formula	symmetry	system	functional	remark	result	measured
CoNiZn$_{2}$	P4/mmm	-	PBEsol	-	Debye temperature from elastic wave velocities 428.6 K	-
BaZrWO$_{6}$	P312	-	PBEsol	-	static ε$_{r}$ 18.3	-
AlInSi$_{2}$S$_{6}$	Cm	-	HSE06+D3(BJ)	-	volume per atom 20.0 Å^3/atom	-
MgCdSi$_{2}$Sb$_{3}$As	P1	-	r²SCAN	-	orientationally averaged effective hole mass (harmonic average) 0.174 m_e; highest zone-center phonon frequency of the computed cell 355.4 cm^-1; enthalpy of mixing ΔH$_{mix}$ from the I$\bar{4}$ end members MgCdSi$_{2}$As$_{4}$ and MgCdSi$_{2}$Sb$_{4}$ 12.25 meV/atom	-
YSc$_{2}$InN	P4/mmm	uniaxial ε_[110] = +1.5%, ε$_{⊥}$ = 0	LDA	-	lowest zone-center optical phonon frequency (negative if imaginary) 110.7 cm^-1	-
Pb$_{4}$CdTeSe$_{4}$	I4/m	-	HSE06	-	volume per atom 29.2 Å^3/atom	-
CuMn$_{2}$As$_{2}$O$_{8}$	P$\bar{1}$	lattice fixed to that of CuZn$_{2}$As$_{2}$O$_{8}$	r²SCAN	-	max. atomic spin moment m$_{s}$ 4.270 μ_B	-
orthorhombic OsB$_{2}$	-	at 3 GPa	r²SCAN	-	average DOS within approximately ±0.2 eV of the Fermi level 0.184 states/eV per atom; Drude plasma energy ħω_p averaged over directions 4.638 eV; direction-averaged resistivity scaling figure of merit (ρ$_{0λ}$) 15.58 10⁻¹⁶ Ω m²	-
RbLiMg$_{3}$O$_{4}$	Cm	-	LDA	-	CBM effective mass 0.37 m_e	-
VNi$_{2}$Sn	Fm$\bar{3}$m	lattice fixed to that of NbNi$_{2}$Sn	r²SCAN	-	net spin moment 0.57 μ_B/atom	-
BiSbO$_{4}$	Cmc2$_{1}$	-	AM05	-	volume per atom 13.4 Å^3/atom	BiSbO4 (C2/c): volume 12.86 Å³/atom (293 K, diffraction)
ordered In$_{1.5}$Al$_{0.5}$Te$_{3}$	R3	-	r²SCAN	without LO-TO splitting	top zone-centre optical mode 220 cm^-1	-